C16H12NiO12 (P-1): theory against experiment

Volume
- lab: 9.52 Å³/atom (298 K, diffraction)
- calculated, r2SCAN+rVV10: 8.87 Å³/atom